Calculated properties

When tetragonal plumbous oxide is calculated with DFT (LDA), the volume is 19.0 Å3/atom. Experimentally, it has a volume of 19.88 Å³/atom (300 K, diffraction).